{"formula": "fcc Pt", "case": "-2.4% uniaxial strain along [110], other dimensions held", "xc": "r²SCAN", "density of states within about 0.2 eV of the Fermi energy [states/eV per atom]": 1.663, "avg. Fermi velocity vF [10⁵ m/s]": 4.511, "free-carrier plasma energy averaged over all directions [eV]": 9.134, "directionally averaged resistivity–mean free path product [10⁻¹⁶ Ω m²]": 3.576, "strain energy per atom [meV per atom]": 10.44, "uniaxial stress (tension positive) [GPa]": -9.802, "expt.": "unstrained Pt (Fm-3m): plasma energy 6.6 eV (300 K, infrared Drude fit)"}
{"formula": "gamma-VH2", "sg": "Fm-3m", "xc": "revPBE", "density of states within about 0.2 eV of the Fermi energy [states/eV per atom]": 0.466, "avg. Fermi velocity vF [10⁵ m/s]": 3.424}
{"formula": "Ti₂RuAl", "sg": "P4/mmm", "case": "on the lattice of Ti2RuCu", "xc": "DFT-LDA", "density of states within about 0.2 eV of the Fermi energy [states/eV per atom]": 0.867, "avg. Fermi velocity vF [10⁵ m/s]": 2.619}
{"formula": "4H-Ag", "sg": "P6₃/mmc", "case": "at 2.5 GPa", "xc": "GGA-PBEsol", "density of states within about 0.2 eV of the Fermi energy [states/eV per atom]": 0.271, "avg. Fermi velocity vF [10⁵ m/s]": 13.56, "free-carrier plasma energy averaged over all directions [eV]": 9.005, "Drude plasma frequency for light polarized in the basal plane [eV]": 8.971, "Drude plasma energy ħω_p along the c axis [eV]": 9.073, "directionally averaged resistivity–mean free path product [10⁻¹⁶ Ω m²]": 8.456, "expt.": "Ag (Fm-3m) at ambient pressure: plasma energy 9 eV, plasma energy 9.2 eV (optical constants), plasma energy 9.1 eV (Drude, interband term separate)"}
{"formula": "Cu₂RhPt", "sg": "I4/mmm", "case": "on the lattice of Ru2RhPt", "xc": "DFT-LDA", "density of states within about 0.2 eV of the Fermi energy [states/eV per atom]": 1.480, "avg. Fermi velocity vF [10⁵ m/s]": 2.667}
{"formula": "K", "sg": "Im-3m", "case": "+2% uniaxial strain along [110]", "xc": "GGA-PBE", "density of states within about 0.2 eV of the Fermi energy [states/eV per atom]": 0.733, "avg. Fermi velocity vF [10⁵ m/s]": 8.362}
{"formula": "hcp Hf", "xc": "AM05", "density of states within about 0.2 eV of the Fermi energy [states/eV per atom]": 0.791, "avg. Fermi velocity vF [10⁵ m/s]": 3.962}
{"formula": "fluorite-type PtSn₂", "case": "+3% uniaxial strain along [111]", "xc": "GGA-PBE", "density of states within about 0.2 eV of the Fermi energy [states/eV per atom]": 0.352, "avg. Fermi velocity vF [10⁵ m/s]": 8.609}
{"formula": "TaPt₂Al", "sg": "P4/mmm", "xc": "DFT-LDA", "density of states within about 0.2 eV of the Fermi energy [states/eV per atom]": 0.623, "avg. Fermi velocity vF [10⁵ m/s]": 4.707}
{"formula": "β1-Cu3Al", "sg": "Fm-3m", "case": "+1.6% biaxial strain in the (001) plane", "xc": "AM05", "density of states within about 0.2 eV of the Fermi energy [states/eV per atom]": 0.264, "avg. Fermi velocity vF [10⁵ m/s]": 11.84, "strain energy per atom [meV per atom]": 0.588, "half-trace of the in-plane stress tensor (compression negative) [GPa]": 0.197}
{"formula": "Be", "sg": "P6₃/mmc", "case": "at 6 GPa", "xc": "GGA-PBEsol", "density of states within about 0.2 eV of the Fermi energy [states/eV per atom]": 0.057, "G_VRH [GPa]": 171.8, "VRH-averaged elastic modulus E [GPa]": 368.6, "second-order elastic constant C11 [GPa]": 354.9, "second-order elastic constant C12 [GPa]": 44.50, "second-order elastic constant C13 [GPa]": 17.65, "expt.": "Be (P63/mmc) at ambient pressure: shear modulus 140 GPa (293 K), Young's modulus 303 GPa (fiber), C13 14 GPa (single crystal, 300 K); Be (hcp, P63/mmc) at ambient pressure: C11 292.3 GPa (single crystal), C12 26.7 GPa (single crystal)"}
{"formula": "V", "sg": "Im-3m", "case": "at 16 GPa", "xc": "GGA-PBEsol", "density of states within about 0.2 eV of the Fermi energy [states/eV per atom]": 1.578, "avg. Fermi velocity vF [10⁵ m/s]": 4.440, "free-carrier plasma energy averaged over all directions [eV]": 9.088, "directionally averaged resistivity–mean free path product [10⁻¹⁶ Ω m²]": 3.146, "expt.": "V (Im-3m) at ambient pressure: plasma energy 4.92 eV (from infrared Drude fit, optical)"}